Calculated properties

fluorite-type CoSi₂, under an applied pressure of 15 GPa / MACE-MPA-0 (machine-learned potential) / cell volume per atom 12 A^3/atom; vs lab value: CoSi2 (Fm-3m) at ambient pressure: volume 12.87 Å³/atom (diffraction)
ordered Hf₀.₅Zr₀.₅N [P4/mmm, #123] / PBEsol / cell volume per atom 12 A^3/atom
Sc₂SN [P4/mmm, #123] / LDA / cell volume per atom 14 A^3/atom
zinc-blende Si₀.₅Ge₀.₅, under an applied pressure of 1.5 GPa / PET-OMat-S (machine-learned potential) / cell volume per atom 22 A^3/atom